Computed values

Experimentally, Ti2CCd (P63/mmc) has a = 3.099 Å (H phase). At the DFT (r2SCAN) level, Ti2CCd in P63/mmc shows a density of 6.106 g/cm³, a mean distance to the nearest neighbour of 2.350 Å, a lattice constant a of 3.091 Å, a lattice constant c of 14.47 Å and a mean distance from the Cd site to its 12 nearest neighbours of 3.076 Å. At the DFT (PBE) level, Zn3CdS4 in P3m1 shows a density of 4.206 g/cm³, a mean distance to the nearest neighbour of 2.378 Å, a lattice constant a of 3.920 Å, a lattice constant c of 12.96 Å and a mean distance from the S site to its 4 nearest neighbours of 2.413 Å. At the DFT (r2SCAN) level, Cr2Ca2O5 in Pbam (remark: not the ground state) shows a density of 4.189 g/cm³, a mean distance to the nearest neighbour of 2.006 Å, a lattice constant a of 5.348 Å, a lattice constant b of 10.03 Å, a lattice constant c of 3.903 Å and a mean distance from the Cr site to its 5 nearest neighbours of 1.933 Å. According to DFT (PBE), Ni12HgAl3 in P4/mmm has a density of 8.661 g/cm³, a mean distance to the nearest neighbour of 2.516 Å, a lattice constant a of 3.614 Å, a lattice constant c of 14.47 Å and a mean distance from the Hg site to its 12 nearest neighbours of 2.643 Å. According to DFT (PBEsol), GaLiAu in F-43m has a density of 8.375 g/cm³, a mean distance to the nearest neighbour of 2.602 Å, a lattice constant a of 6.009 Å and a mean distance from the Li site to its 4 nearest neighbours of 2.602 Å. In the lab, unstrained CdTe (F-43m) shows a density of 5.86 g/cm³ (300 K). At the DFT (PBE) level, zinc-blende cadmium telluride in F-43m (-2.4% biaxial strain in the (001) plane) shows a density of 5.599 g/cm³, a mean distance to the nearest neighbour of 2.851 Å, a shortest distance from Cd to its first shell of neighbours of 2.851 Å, a longest distance from Cd to its first shell of neighbours of 2.851 Å and a strain normal to the (001) plane of 3.046 %. According to PBE+D3(BJ), CdI2-type nickel dioxide has a density of 4.990 g/cm³, a mean distance to the nearest neighbour of 1.881 Å, a lattice constant a of 2.818 Å, a lattice constant c of 4.388 Å and a shortest distance from Ni to another atom of 1.881 Å. As measured, Cs2PbCl6 (Fm-3m) has a = 10.44 Å (K2PtCl6 type (J1_1)). At the DFT (r2SCAN) level, vacancy-ordered double perovskite Cs2PbCl6 in Fm-3m shows a density of 3.886 g/cm³, a mean distance to the nearest neighbour of 2.810 Å, a lattice constant a of 10.54 Å and a mean distance from the Pb site to its 6 nearest neighbours of 2.548 Å. According to DFT (PBEsol), AlInGa2O6 in R3 has a density of 6.168 g/cm³, a mean distance to the nearest neighbour of 1.937 Å, a lattice constant a of 5.078 Å, a lattice constant c of 13.64 Å and a mean distance from the Al site to its 6 nearest neighbours of 1.932 Å. According to DFT (PBEsol), NbZrSi2 in Pmmm has a density of 6.071 g/cm³, a mean distance to the nearest neighbour of 2.657 Å, a lattice constant a of 3.705 Å, a lattice constant b of 3.809 Å, a lattice constant c of 4.658 Å and a mean distance from the Nb site to its 12 nearest neighbours of 2.880 Å. According to DFT (PBE), Ba4ZrSn3O12 in Im-3m has a density of 6.668 g/cm³, a mean distance to the nearest neighbour of 2.270 Å, a lattice constant a of 8.397 Å and a mean distance from the Zr site to its 6 nearest neighbours of 2.106 Å. At the DFT (PBEsol) level, SnTiBa2O6 in P4/mmm shows a density of 6.714 g/cm³, a mean distance to the nearest neighbour of 2.160 Å, a lattice constant a of 4.056 Å, a lattice constant c of 8.076 Å and a mean distance from the Ba site to its first shell of neighbours of 2.855 Å. At the PBE+D3(BJ) level, Sn3NbSe8 in P-6m2 shows a density of 6.395 g/cm³, a mean distance to the nearest neighbour of 2.738 Å, a lattice constant a of 3.713 Å, a lattice constant c of 23.50 Å and a mean distance from the Sn site to its 6 nearest neighbours of 2.769 Å. At the DFT (PBEsol) level, RuHfSi in F-43m shows a density of 9.592 g/cm³, a mean distance to the nearest neighbour of 2.586 Å, a lattice constant a of 5.972 Å and a mean distance from the Hf site to its 4 nearest neighbours of 2.586 Å. At the DFT (PBE) level, Fe2YLaO6 in R32 shows a density of 6.355 g/cm³, a mean distance to the nearest neighbour of 2.038 Å, a lattice constant a of 5.494 Å, a lattice constant c of 13.06 Å and a mean distance from the Fe site to its 6 nearest neighbours of 1.969 Å. At the DFT (PBEsol) level, GaScO3 in Cm shows a density of 4.829 g/cm³, a mean distance to the nearest neighbour of 1.944 Å, a lattice constant a of 11.78 Å, a lattice constant b of 3.090 Å, a lattice constant c of 6.416 Å and a β of the conventional cell of 106.7 °. Measurements on Sn2Pt (Fm-3m) find a = 6.43 Å (fluorite type (C1), 298 K). According to DFT (PBE), fluorite-type Sn2Pt has a density of 10.25 g/cm³, a mean distance to the nearest neighbour of 2.834 Å, a lattice constant a of 6.545 Å and a mean distance from the Sn site to its 4 nearest neighbours of 2.834 Å. At the DFT-LDA level, SnZrSr2O6 in P4/mmm shows a density of 5.950 g/cm³, a mean distance to the nearest neighbour of 2.193 Å, a lattice constant a of 5.734 Å, a lattice constant c of 4.084 Å and a mean distance from the Sr site to its 12 nearest neighbours of 2.874 Å. According to DFT (PBEsol), IrNi3GeSi3 in Pm has a density of 8.519 g/cm³, a mean distance to the nearest neighbour of 2.316 Å, a lattice constant a of 5.241 Å, a lattice constant b of 3.364 Å, a lattice constant c of 5.805 Å and a β of the conventional cell of 90.04 °. In the lab, Ru2LaGe2 (I4/mmm) shows a = 4.314, c = 10.129 Å (polycrystal, X-ray diffraction). At the DFT (PBEsol) level, Ru2LaGe2 in I4/mmm shows a density of 8.821 g/cm³, a mean distance to the nearest neighbour of 2.602 Å, a lattice constant a of 4.268 Å, a lattice constant c of 10.05 Å and a mean distance from the Ru site to its 4 nearest neighbours of 2.429 Å. In the lab, unstrained GaSb (F-43m) shows a density of 5.619 g/cm³ (single crystal, 293 K). At the DFT (PBEsol) level, gallium antimonide-I (+1% uniaxial strain along [001]) shows a density of 5.547 g/cm³, a mean distance to the nearest neighbour of 2.650 Å, a shortest distance from Sb to its first shell of neighbours of 2.650 Å, a longest distance from Sb to its first shell of neighbours of 2.650 Å and a mean transverse strain of -0.282 %. In the lab, unstrained RuAl (CsCl type (B2), Pm-3m) shows a density of 7.87 g/cm³ (theoretical density). According to DFT (PBE), B2 ruthenium aluminide in Pm-3m (+1.2% uniaxial strain along [110]) has a density of 7.801 g/cm³, a mean distance to the nearest neighbour of 2.595 Å, a shortest distance from Ru to its first shell of neighbours of 2.595 Å, a longest distance from Ru to its first shell of neighbours of 2.618 Å and a mean transverse strain of -0.309 %. At the DFT (PBEsol) level, RuAg in Cmmm shows a density of 11.48 g/cm³, a mean distance to the nearest neighbour of 2.664 Å, a lattice constant a of 2.753 Å, a lattice constant b of 4.562 Å, a lattice constant c of 4.813 Å and a mean distance from the Ru site to its 14 nearest neighbours of 2.894 Å. Experimentally, WO2 (monoclinic, P21/c) has a density of 10.82 g/cm³ (X-ray density). At the PBE+D3(BJ) level, rutile tungsten dioxide in P42/mnm shows a density of 10.69 g/cm³, a mean distance to the nearest neighbour of 1.978 Å, a lattice constant a of 4.987 Å, a lattice constant c of 2.695 Å and a shortest distance from W to another atom of 1.978 Å.